Simulation summary

According to PET-MAD-S 1.6+D3(BJ) (machine-learned potential), C2H6Mg in P21/c has a volume of 8 Å³/atom.
According to r²SCAN, Hf3 Si1 Sn1 in Cmmm has a volume of 20 Å³/atom.
According to vdW-DF3-opt1, Ir3 Si2 in P-3m1 (-2% equibiaxial strain in (0001)) has a volume of 14 Å³/atom.
At the PET-OMAD-S (machine-learned potential) level, Al1 Ca1 Ga1 Pd5 in Fmm2 shows a volume of 15 Å³/atom.
According to GGA-PBEsol, Ca1 Ge1 In2 O6 in R-3 (R-3 chemical order, 40% hetero-pairs) has a volume of 13 Å³/atom.
According to r2SCAN+rVV10, Au4 Cu1 Ga1 in Cmmm has a volume of 16 Å³/atom.
At the vdW-DF3-opt2 level, Bi1 Cu1 Te3 in Cmc21 shows a volume of 32 Å³/atom.
According to GGA-PBEsol, elpasolite-type Cs2KAgF6 has a volume of 19 Å³/atom. Experimentally, it has a volume of 19.31 Å³/atom (diffraction).
According to SevenNet-l3i5+D3(BJ) (machine-learned potential), S4 Sn1 Te1 in P-1 (+0.5% equibiaxial strain in (100)) has a volume of 24 Å³/atom.
According to GFN1-xTB (tight binding), Al1 B4 N5 in I-4m2 (-1% equibiaxial strain in (100)) has a volume of 7 Å³/atom.
According to HISS, Mo2 Nb1 Si2 V3 in Pmm2 has a volume of 14 Å³/atom.
At the EAM (force field) level, Ag1 Cu5 Ni2 in C2/m shows a volume of 12 Å³/atom.